First-principles data

r2SCAN+U run on Ag3O12V4 (#13) finished: compression modulus = 44 GPa
DFT-r2SCAN run on Hf5MnZn4 (#123) finished: compression modulus = 133 GPa
DFT-r2SCAN run on Ag4Ge4Sr3 (#71) finished: compression modulus = 58 GPa
DFT-r2SCAN run on ScFeB4 (Pbam) finished: compression modulus = 241 GPa
r2SCAN+rVV10 run on BiNNd2 (#129) finished: compression modulus = 69 GPa
DFT-r2SCAN run on Ga4Ni4Y3 (#71) finished: compression modulus = 103 GPa
r2SCAN+rVV10 run on Cu2RhZr (#139) finished: compression modulus = 177 GPa
r2SCAN+rVV10 run on Hf7TiO16 (P1) finished: compression modulus = 194 GPa
DFT-r2SCAN run on Al7NiO32Ru8 (#2) finished: compression modulus = 229 GPa
DFT-r2SCAN run on B2La3N3Ni2 (#139) finished: compression modulus = 153 GPa
DFT-r2SCAN run on CuNi7S16 (#148) finished: compression modulus = 92 GPa
r2SCAN+rVV10 run on AlBeTa4 (#124) finished: compression modulus = 196 GPa
r2SCAN+rVV10 run on Na2O7Si2Zn2 (#40) finished: compression modulus = 75 GPa
DFT-r2SCAN run on CuO2Ti4 (#164) finished: compression modulus = 179 GPa
DFT-r2SCAN run on η-MgZn2 (P63/mmc) finished: compression modulus = 75 GPa [measured: bulk modulus = 60.2 GPa (single crystal, Hill average of measured single-crystal elastic constants)]
DFT-r2SCAN run on CaMg4Ga2 (P42/mnm) finished: compression modulus = 44 GPa